BaPtSn3 (I4mm): calculated and measured properties

Lattice constant a
- calculated, r²SCAN: 4.93 Å
- experiment: 4.85 Å (single crystal, single-crystal X-ray diffraction)

Lattice constant c
- calculated, r²SCAN: 11.15 Å
- experiment: 11.07 Å (single crystal, single-crystal X-ray diffraction)